DFT results

## ScB5P6 in Amm2
GFN1-xTB (tight binding) results
volume: 15 Å³ per atom

## alpha-molybdenum ditelluride
rev-vdW-DF2 results
hole mass (harmonic mean over directions): 1.499 m_e

## Ni₃Pd in P-6m2, No. 187
EAM (force field) results
remark: without LO-TO splitting
highest zone-center phonon: 287 cm⁻¹

## MgO₂Pb in P4/nmm, No. 129
GGA-PBE results
electron effective mass: 0.32 electron masses

## O₂Sc₂Se in I4/mmm, No. 139
GGA-PBEsol results
calculated band gap: 1.1 eV

## AlAs₄Ga₂In in Cm, No. 8
GW (G₀W₀@PBE) results
calculated smallest direct gap: 1.464 eV

## Ge₂Ru₃ in P-6m2, No. 187
LDA (VWN) results
remark: doubtful: the average over energy may be far from the value at the Fermi level itself, and can even change the other way
density of states within about 0.2 eV of the Fermi level: 1.192 states/eV per atom

## Mn3Ni2Si in Fd-3m, +1% biaxial strain in the (001) plane
GGA-PBEsol results
magnetic moment: 1.8 μB per atom

## O₁₀Ta₃V in Pm, No. 6, ε_[100] = +1%, uniaxial
PET-OMat-S (machine-learned potential) results
energy relative to the unstrained cell: 0.851 meV/atom
uniaxial stress, positive in tension: 1.911 GPa

## AlGa3As2Sb2 in P1
r²SCAN results
calculated band gap: 0.0 eV

## GeO₄Si in Cmmm, No. 65
PBE0 results
calculated band gap: 5.9 eV

## lithium manganese(III) oxide in C2/m, No. 12, under an applied pressure of 10 GPa
GGA-PBEsol results
lattice constant a: 5.227 Å
lattice constant b: 2.767 Å
lattice constant c: 5.586 Å
density: 4.632 g/cm³
mean distance to the nearest neighbour: 1.935 Å
mean distance from the Mn site to its 4 nearest neighbours: 1.901 Å
lab value: LiMnO2 (C2/m): a = 5.439, b = 2.809, c = 5.388 Å (neutron powder diffraction, on the paper's own axes); LiMnO2 (orthorhombic, Pmmn) at ambient pressure: density = 4.2 g/cm³

## Al₂MoN₄W in P3m1, No. 156, ε_[0001] = -1.5%, uniaxial
GGA-PBEsol results
density of states within about 0.4 eV of the Fermi level: 0.590 states/eV per atom
energy relative to the unstrained cell: 3.591 meV/atom
uniaxial stress, positive in tension: -6.355 GPa

## gold
r²SCAN results
volume: 18 Å³ per atom
lab value: volume = 16.88 Å³/atom (293 K, diffraction)

## SiC in P-6m2
r2SCAN+D3(BJ) results
volume: 9 Å³ per atom
lab value: SiC (R3m): volume = 10.35 Å³/atom (diffraction)

## calcium cyanamide in R-3m, No. 166, under biaxial strain of +1% in the (0001) plane, other dimensions fixed
GGA-PBEsol results
mean distance to the nearest neighbour: 1.543 Å
shortest distance from C to its first shell of neighbours: 1.236 Å
longest distance from C to its first shell of neighbours: 1.236 Å

## CrMoN2 in P-3m1, -2.25% biaxial strain in the (11-20) plane
GGA-PBE results
remark: doubtful
calculated band gap: 0.0 eV

## GeHfN₈Si₄ in Pm, No. 6
GGA-PBEsol results
volume: 12 Å³ per atom

## AgAsBa in P6₃/mmc, No. 194, ε_[0001] = +1.5%, uniaxial
HSE results
calculated smallest direct gap: 0.539 eV

## Ge₂O₆TiZr in I4mm, No. 107
MACE-MPA-0 (machine-learned potential) results
remark: without LO-TO splitting
highest zone-center phonon: 845 cm⁻¹

## LiFeP2O7 in P21
PBE+U results
formation energy: -2.5 eV per atom

## AsPb₂S₆Ta in C2/m, No. 12
GGA-PBE results
calculated smallest direct gap: 0.645 eV

## brucite-type CoH₂O₂
r2SCAN+rVV10 results
density of states within about 0.2 eV of the Fermi level: 1.021 states/eV per atom
spin polarisation near the Fermi level: -100 %
largest spin moment on one atom: 2.706 μB

## Cl₆GaTi in R3, No. 146
rVV10 results
density: 2.870 g/cm³
mean distance to the nearest neighbour: 2.419 Å
lattice constant a: 6.209 Å
mean distance from the Ga site to its 6 nearest neighbours: 2.444 Å

## HfN₂Zr in P-3m1, No. 164
SevenNet-0 (machine-learned potential) results
lowest optical phonon at the zone centre (negative if imaginary): 83.62 cm⁻¹

## InN₈Sc₇ in C2/m, No. 12
GGA-PBE results
hole mass (harmonic mean over directions): 0.376 m_e

## CdNi₃O₄ in Pm-3m, No. 221
GGA-PBE results
remark: doubtful: it includes the strain energy of another functional's geometry
formation energy: -0.5 eV per atom

## GeO₈Si₃ in C2, No. 5
HSE06@PBE results
calculated band gap: 6.6 eV

## AlAs₃La₂ in P-6m2, No. 187
GGA-PBE results
density of states within about 0.2 eV of the Fermi level: 0.441 states/eV per atom

## SSe₃Ta₂ in Cm, No. 8
LDA results
remark: doubtful: the average over energy may be far from the value at the Fermi level itself, and can even change the other way
density of states within about 0.4 eV of the Fermi level: 0.626 states/eV per atom

## N₃NbTa₂ in P-6, No. 174
GGA-PBEsol results
lattice constant a: 5.184 Å
lattice constant c: 2.895 Å
density: 12.24 g/cm³
mean distance to the nearest neighbour: 2.073 Å

## Pb₃Se₂Sn₂Te₃ in I4mm, No. 107, +3% [110] uniaxial strain, lateral dimensions fixed
r²SCAN results
electron effective mass: 0.46 electron masses